Computed values

Crystal	Symmetry	Case	Functional	Remark	Result	measured
LaZn4	Cmcm, No. 63	-	PBE	-	bulk modulus 66 GPa	-
CsLi4Cl5	P2/m, No. 10	-	PBE	-	density 2.58 g/cm³; energy above competing phases 89 meV/atom; cohesive energy 3.25 eV/atom	-
Li5Sn	P6/mmm, No. 191	-	r²SCAN	-	density 2.33 g/cm³; energy above competing phases 29 meV/atom; cohesive energy 2.17 eV/atom; states at Fermi level 0.42 per eV per atom	-
Ti3Ni3GaSi2	P-62m, No. 189	-	r²SCAN	-	formation energy -0.73 eV/atom	-
Tb3ScS6	R3, No. 146	compare: structure	RPBE	4f levels left out	volume in RPBE 25.43 Å³ per atom; formation energy in RPBE -1.955 eV per atom	-
Li3SbS4	Pban	-	r²SCAN+rVV10	-	volume 20.8 Å³/atom	-
RbLu2AuO4	P-3m1, No. 164	-	HSE06	-	net magnetic moment 0.00 μB/atom	-
perovskite potassium vanadium trifluoride	Pm-3m, No. 221	-	PBE0	-	volume 14.2 Å³/atom	volume 14.10 Å³/atom (diffraction)
cobalt(II) metavanadate	P4_2/mnm, No. 136	-	r²SCAN	-	calculated band gap 0.00 eV	-
PbMo3Se3	P6_3/m, No. 176	-	r²SCAN	-	density 8.13 g/cm³; energy above competing phases 91 meV/atom; cohesive energy 4.32 eV/atom	-
rubidium fluoroborate	I4_1/amd, No. 141	gap: HSE06, wavelength: 280, thickness: 500	r²SCAN with independent particles and HSE06's gap, at 280 nm	-	refractive index at 280 nm, if that lies below the direct gap 1.38; birefringence at 280 nm, if that lies below the direct gap 0.000	-
dirubidium disulfide	Immm, No. 71	-	G0W0 with the Bethe-Salpeter equation (from r²SCAN)	-	energy of the lowest direct exciton by G0W0 and the Bethe-Salpeter equation 2.74 eV; calculated binding energy of the exciton that the optical gap counts 1.68 eV	-
Ca2LuF7	Cmme, No. 67	-	r²SCAN	-	net magnetic moment 0.00 μB/atom	-
trisodium thioantimonite	R3c, No. 161	-	PBE	-	density 2.76 g/cm³; energy above competing phases -23 meV/atom; cohesive energy 3.04 eV/atom	-
lithium hexafluorostannate	P-31m, No. 162	-	r²SCAN+rVV10	-	density 4.36 g/cm³; energy above competing phases -82 meV/atom; cohesive energy 4.37 eV/atom	-
S2O3F4	P1, No. 1	-	r²SCAN+D4	-	calculated band gap 4.22 eV	-
In3O4F	C2/m	-	r²SCAN+rVV10	-	volume 12.1 Å³/atom	-
Ca2GaTaO6	R-3, No. 148	-	r²SCAN	-	volume 11.5 Å³/atom	-
Zr5SiSb3	P63/mcm	-	r²SCAN	-	net magnetic moment 0.00 μB/atom	-
UO2(OH)2·H2O	Cc, No. 9	-	r²SCAN+rVV10	-	formation energy -1.90 eV/atom	UO3(H2O)2 (β, schoepite): formation enthalpy -436.4 kcal/mol, or -1.892 eV/atom (298 K)
indium trihydroxide	Cc, No. 9	-	r²SCAN+rVV10	-	volume 8.6 Å³/atom	-
KCr2F6	I-4m2	-	r²SCAN+U+rVV10	-	net magnetic moment 0.00 μB/atom	-
silver(I) triflate	R-3, No. 148	-	r²SCAN+D4	-	density 3.35 g/cm³; energy above competing phases 128 meV/atom	-
MgAs4	P4_12_12, No. 92	-	r²SCAN	-	density 4.58 g/cm³; cohesive energy 2.94 eV/atom	density 4.62 g/cm³